DFT results

Ge6 Ir7 Y4 (space group No. 229)
functional: the bands' velocities (r2SCAN, with PBEsol's spin-orbit correction)
ħω_p (r²SCAN): 2.42 eV

ZrMo2O8 (space group Pmn21)
functional: r2SCANh, of the electrons alone, at long wavelengths
birefringence: 0.057
refractive index: 1.819

Zn3In2Te6 (space group C2)
functional: r2SCAN+rVV10
heat of formation: -0.48 eV atom⁻¹

Cu2 Ge1 Se4 Sr1(100) slab (space group No. 40)
functional: r²SCAN
surface energy γ: 0.50 J/m²

C1 Ca2 F2 N2 (space group No. 164)
functional: the Bethe-Salpeter equation for an X-ray absorption spectrum (on r2SCAN's bands)
σ_abs at the first C K-edge XAS peak (BSE): 14 Mb

orthorhombic scandium tungstate
functional: HSE06
ion-clamped dielectric constant: 2.81
frequency of the lowest Γ-point optical mode: 42 1/cm
highest Γ-point phonon frequency including LO–TO splitting: 1054 1/cm

F6 Ni1 Ti1 (space group No. 148)
functional: r2SCAN+U
calculated E_gap: 4.11 eV

O12 Ra1 Sr3 Ti4 (space group No. 123)
functional: r2SCANh
ion-clamped dielectric constant: 5.35
frequency of the lowest Γ-point optical mode: -179 1/cm
highest Γ-point phonon frequency including LO–TO splitting: 802 1/cm

Li8PbO6 (space group R-3), (0001) surface
functional: r²SCAN
surface energy γ: 0.61 J/m²

L21 HoCu2In
functional: r²SCAN
heat of formation: -0.39 eV atom⁻¹

alpha-hafnium metal
functional: r²SCAN
volume: 22.4 A^3/atom
experiment: volume 22.35 Å³/atom (diffraction)

LiNiO2 (space group C2/m)
functional: r2SCAN+U
ρ_calc: 4.87 g cm⁻³
formation energy ΔEcp relative to the most competing phases: 21 meV atom⁻¹
electronic DOS g(EF): 0.05 per eV per atom
experiment: LiNiO2 (R-3m): density 4.8 g/cm³

Ca2MgPd2 (space group Immm)
functional: PBEsol
ρ_calc: 4.78 g cm⁻³
formation energy ΔEcp relative to the most competing phases: -18 meV atom⁻¹
electronic DOS g(EF): 0.43 per eV per atom

Al3 Cu12 Si1(114) slab (space group No. 123)
functional: r²SCAN
surface energy γ: 1.42 J/m²

Mn2GeO4 (manganese(II) orthogermanate) (space group No. 227)
functional: r2SCAN+U
ρ_calc: 5.22 g cm⁻³
formation energy ΔEcp relative to the most competing phases: 6 meV atom⁻¹
experiment: Mn2GeO4 (δ, Sr2PbO4 type, Pbam): density 5.69 g/cm³ (powder, X-ray density)

N2 O3 Zr3 (space group No. 63)
functional: r²SCAN
shear modulus μ: 74 GPa
elastic modulus: 196 GPa

Pd2BiTe (space group P-6m2)
functional: r²SCAN
ρ_calc: 10.27 g cm⁻³
formation energy ΔEcp relative to the most competing phases: -1 meV atom⁻¹
cohesive energy: 3.53 eV atom⁻¹
electronic DOS g(EF): 0.47 per eV per atom

Ca2Cu(PO4)2 (space group P-1)
functional: r2SCAN+U
remark: without scattering by spins
κL along a at 300 K (BTE, r2SCAN+U): 1.50 W/(m K)
κ_lat,b (300 K, BTE, r²SCAN+U): 1.91 W/(m K)
κL along c at 300 K (r2SCAN+U, phonon BTE): 1.30 W/(m K)
lattice thermal conductivity along the most conductive direction at 300 K (BTE, r2SCAN+U): 1.95 W/(m K)
average lattice thermal conductivity of the isotopically pure crystal at 300 K (BTE, r2SCAN+U): 1.60 W/(m K)

NaSn4Se8 (space group R-3m), start: PBEsol
functional: G0W0 from PBEsol
Fermi-level renormalisation factor Z from one-shot GW on PBEsol: 0.641
band narrowing at EF from PBEsol to G0W0: -6 %
PBEsol+G0W0 occupied QP bandwidth: 5.78 eV

Nd5 Se7 (space group No. 12)
functional: r²SCAN
remark: 4f moments left out
net magnetization: 0.00 Bohr magnetons per atom

Nb2 O7 Sr3 (space group No. 63)
functional: HSE06
calculated E_gap: 0.00 eV

scheelite-type calcium molybdenum oxide(001) slab
functional: r²SCAN
VBM depth below vacuum: 7.73 eV

Zr2Zn (space group I4/mmm)
functional: r2SCAN, from the optical spectrum
plasma frequency of the Drude term: 4.29 eV

ordered BeTe0.5S0.5 (space group No. 122), temperature: 300, grain: 20, mass of: S, mass: 127.6
functional: Boltzmann equation in r2SCAN, with S's mass set to 127.6
r2SCAN Boltzmann-transport lattice thermal conductivity κ_lat at 300 K, averaged over x, y and z, with the mass of one element artificially changed: 51.93 W/(m K)
r2SCAN Boltzmann-transport lattice thermal conductivity κl along the best-conducting direction at 300 K after mass substitution on one element: 52.49 W/(m K)
lattice thermal conductivity along the least conductive direction at 300 K (BTE, r2SCAN, one element's atomic mass modified): 50.83 W/(m K)
lattice thermal conductivity anisotropy κ_max/κ_min at 300 K with one element's mass changed (BTE, r2SCAN): 1.03
direction-averaged κL at 300 K without isotope scattering (r2SCAN phonon BTE, modified atomic mass for one element): 63.95 W/(m K)
mean fractional linewidth ⟨Γ/ω⟩ at T = 300 K from the phonon BTE (r2SCAN, one element assigned a different mass): 0.50 %

Fe5 Nb1 O24 P6 (space group No. 146)
functional: r2SCAN+U
remark: the magnetic order is undecided
max. atomic moment: 4.03 μ_B
μ0M: 0.13 T
energy advantage of parallel spin alignment over the best alternative arrangement: -9 meV per magnetic atom

Ca8 N5 (space group No. 12)
functional: r²SCAN
remark: the magnetic order is undecided
net magnetization: 0.06 Bohr magnetons per atom

Ca3 Fe1 Ge2 O8 (space group No. 26)
functional: r2SCAN+U
remark: the magnetic order is undecided
net magnetization: 0.29 Bohr magnetons per atom

C2 Ge1 Ta3(10-12) slab (space group No. 194)
functional: r²SCAN
surface energy γ: 1.84 J/m²

wolframite nickel tungsten oxide
functional: r2SCAN+U with independent particles and r2SCAN+U's gap
Abbe no.: 12.8
variation of the optical absorption onset with polarisation: 0.06 eV
electronic contribution to the relative permittivity at the independent-particle level: 5.67
abs. coeff. (589 nm): 0.00 per μm
theoretical maximum solar cell efficiency for a film 50 nm thick: 1.2 %

MgZrO3 (magnesium zirconium trioxide) (space group No. 148), temperature: 300, mass of: Mg, mass: 91.2
functional: Boltzmann equation in r2SCAN, with Mg's mass set to 91.2
relative coherence contribution to the lattice thermal conductivity at 300 K (BTE, r2SCAN, one element's mass changed): 4.60 %
r2SCAN BTE 4ph share of heat-carrying phonon scattering at T = 300 K with mass substitution on one element: 5.5 %
κ-weighted median phonon MFP at 300 K with mass substitution on one element (Boltzmann transport, r2SCAN meta-GGA): 66.6 nm
κL along a at 300 K (BTE, r2SCAN, one element's mass modified): 8.20 W/(m K)
b-axis lattice thermal conductivity at 300 K (BTE, r2SCAN) with the atomic mass of one element changed: 8.20 W/(m K)
κph ∥ c (300 K, phonon BTE, DFT-r2SCAN, modified mass for one element): 8.26 W/(m K)

Li4Ba3Bi4 (space group Immm)
functional: G0W0 from r2SCAN
quasiparticle band narrowing at the Fermi energy (G₀W₀ on top of r²SCAN): -12 %
occupied band width W_occ (G0W0 starting from r²SCAN): 3.52 eV
G_0W_0(r²SCAN) QP spectral weight Z at the Fermi energy: 0.683

As1 Ca2 P3 Sn2 (space group No. 5)
functional: r2SCAN+rVV10
volume: 26.9 A^3/atom